PBEsol run on rhombohedral BiMg₂AlO₆ [R3, no. 146] finished: full-QHA αV/3 at room temperature (PBEsol) = 8.5 ×10⁻⁶ K⁻¹, fraction of the positive thermal expansion canceled by negative-Grüneisen modes at room temperature (PBEsol) = 0.0 %
PBEsol run on LiBO2 [P21/c] finished: full-QHA αV/3 at room temperature (PBEsol) = 17.2 ×10⁻⁶ K⁻¹, fraction of the positive contribution to thermal expansion canceled by modes with negative Grüneisen parameters at room temperature (PBEsol) = 5 %
PBEsol run on trigonal Na₂U₃F₁₂ [P3, no. 143] finished: full-QHA αV/3 at room temperature (PBEsol) = 20.3 ×10⁻⁶ K⁻¹, fraction of the positive contribution to thermal expansion canceled by modes with negative Grüneisen parameters at room temperature (PBEsol) = 3 %
PBEsol, fully quasi-harmonic run on cubic CoNiBe₂ [Fm3̄m, no. 225] finished: full-QHA αV/3 at room temperature (PBEsol) = 9.7 ×10⁻⁶ K⁻¹
PBEsol, fully quasi-harmonic run on rhabdophane-type LaPO₄ finished: full-QHA αV/3 at room temperature (PBEsol) = 4.2 ×10⁻⁶ K⁻¹ [lab value: LaPO4 (P21/c): linear thermal expansion coefficient 10 10⁻⁶/K (polycrystal, 293 to 1273 K)]
PBEsol, fully quasi-harmonic run on orthorhombic Y₃Tc₅NiSi₆ [F222, no. 22] finished: full-QHA αV/3 at room temperature (PBEsol) = 7.0 ×10⁻⁶ K⁻¹
PBEsol run on RbSrBi [P4/nmm] finished: full-QHA αV/3 at room temperature (PBEsol) = 24.5 ×10⁻⁶ K⁻¹, fraction of the positive contribution to thermal expansion canceled by modes with negative Grüneisen parameters at room temperature (PBEsol) = 0.0 %
PBEsol run on tetragonal Li₃Ru₆Zn₂P₆ [I4/mmm, no. 139] finished: full-QHA αV/3 at room temperature (PBEsol) = 9.9 ×10⁻⁶ K⁻¹, fraction of the positive thermal expansion canceled by negative-Grüneisen modes at room temperature (PBEsol) = 0.0 %
PBEsol, fully quasi-harmonic run on orthorhombic Lu₂HfO₄S [Cmc2₁, no. 36] finished: full-QHA αV/3 at room temperature (PBEsol) = 7.5 ×10⁻⁶ K⁻¹